Computed values

C₂H₆Zn (P2₁/c, #14), under an applied pressure of 2 GPa
functional: r2SCAN+D3(BJ)
remark: doubtful
hole mass (harmonic mean over directions): 1.949 m_e

lithium disulfide (P6₃/mmc, #194), ε_biax = +4.5% in the (0001) plane
functional: PBEsol
remark: doubtful
hole mass (harmonic mean over directions): 0.794 m_e

CsHgAlF₆ (P312, #149)
functional: OFR2
remark: doubtful
hole mass (harmonic mean over directions): 6.887 m_e

Tl2SeCl4Br2 (I4/mmm), +3% biaxial strain in the (001) plane
functional: HSE06
remark: doubtful: two programs disagree under PBEsol
hole mass (harmonic mean over directions): 1.463 m_e

Mg₅S₂SeTe₂ (C2/m, #12)
functional: PBEsol
hole mass (harmonic mean over directions): 0.408 m_e

BaAs₂O₆ (C2/c, #15)
functional: PBEsol
remark: doubtful
hole mass (harmonic mean over directions): 1.752 m_e

Mg6GeO8 (Fm-3m)
functional: r2SCAN
remark: doubtful
hole mass (harmonic mean over directions): 1.204 m_e

ReO3-type tungsten trioxide, under an applied pressure of 10 GPa
functional: PBEsol
remark: doubtful
hole mass (harmonic mean over directions): 1.652 m_e

AsFCl₂ (Cm, #8), under an applied pressure of 2 GPa
functional: r2SCAN+D3(BJ)
remark: doubtful: it relaxed to a cell whose proportions differ from the given one's by over 8%
hole mass (harmonic mean over directions): 1.280 m_e

Cd₃SSe₂ (P3m1, #156)
functional: TM
hole mass (harmonic mean over directions): 0.296 m_e

Lu₂SSe₂ (Immm, #71), uniaxially strained by -2% along [001]
functional: mTASK
hole mass (harmonic mean over directions): 0.439 m_e

SrCuSeF (P4/nmm, #129), ε_biax = -1.5% in the (001) plane
functional: r2SCAN
remark: doubtful
hole mass (harmonic mean over directions): 0.751 m_e

C₂₆H₂₀N₂O₄Te₄ (C2/c, #15)
functional: r2SCAN+D3(BJ)
hole mass (harmonic mean over directions): 6.030 m_e

YGaI₂Cl₂ (P-1, #2), ε_biax = +2% in the (001) plane
functional: r2SCAN+rVV10
remark: doubtful
hole mass (harmonic mean over directions): 0.820 m_e

TiGe₂O₆ (P-31m, #162), with the lattice vectors of ZrGe₂O₆
functional: r2SCAN
remark: doubtful
hole mass (harmonic mean over directions): 1.531 m_e

Rb4MoS4 (P-43m), +2.4% shear strain between [110] and [001]
functional: r2SCAN
hole mass (harmonic mean over directions): 2.347 m_e
largest spin moment on one atom: 1.475 μB
energy relative to the unstrained cell: 0.435 meV/atom
shear stress: 0.165 GPa

monoclinic benzene (C₆H₆), +3% biaxial strain in (001), no Poisson relaxation
functional: rVV10
remark: doubtful
hole mass (harmonic mean over directions): 2.751 m_e

BST50 (P4mm, #99)
functional: MS2
remark: doubtful
hole mass (harmonic mean over directions): 1.177 m_e

HfSn₂Se₆ (C2/m, #12)
functional: r2SCAN+rVV10
remark: doubtful
hole mass (harmonic mean over directions): 0.550 m_e

Li₅PS (P4/mmm, #123)
functional: PBEsol
hole mass (harmonic mean over directions): 0.432 m_e
shear modulus (Hill average): 38.78 GPa
Young's modulus (Hill average): 89.86 GPa
elastic constant C11: 109.0 GPa
elastic constant C12: -1.14 GPa

C4H4TlI3N2 (P-1), -0.75% uniaxial strain along [010]
functional: r2SCAN+D3(BJ)
remark: doubtful
hole mass (harmonic mean over directions): 3.112 m_e

WMoSSe₃ (Pm, #6)
functional: r2SCAN+D3(BJ)
hole mass (harmonic mean over directions): 0.847 m_e

Cd8SeTe7 (Pmm2), on the lattice of Hg8SeTe7
functional: PBEsol
hole mass (harmonic mean over directions): 0.128 m_e

MgY2O4 (Cmce)
functional: r2SCAN
remark: doubtful
hole mass (harmonic mean over directions): 1.758 m_e

C5H10N10S2 (P-1)
functional: HSE06+D3(BJ)
remark: doubtful
hole mass (harmonic mean over directions): 8.260 m_e

GeH3Br (Cmc21)
functional: LDA
hole mass (harmonic mean over directions): 0.844 m_e

BaSrBi₄O₁₂ (C2/m, #12), ε_biax = -1.6% in the (001) plane
functional: mBJ
remark: doubtful
hole mass (harmonic mean over directions): 4.211 m_e

Mn₃WO₆ (R-3, #148)
functional: TASK
remark: not the ground state
hole mass (harmonic mean over directions): 2.420 m_e
largest spin moment on one atom: 4.593 μB
lab value: Mn3WO6 (Ni3TeO6-type, R3): ordered moment 4.2 μB (for Mn, 5 K, neutron powder diffraction)

RbFeF6 (R-3)
functional: vdW-DF-cx
remark: doubtful
hole mass (harmonic mean over directions): 4.481 m_e

calcium carbide-III (C2/m, #12)
functional: MS2
hole mass (harmonic mean over directions): 1.417 m_e

K3GaH2F4 (C2/m)
functional: r2SCAN
hole mass (harmonic mean over directions): 2.522 m_e

Ta2SnO6 (C2/m), -1.6% biaxial strain in the (001) plane
functional: r2SCAN
hole mass (harmonic mean over directions): 1.646 m_e
energy relative to the unstrained cell: 5.609 meV/atom
mean in-plane stress, positive in tension: -3.663 GPa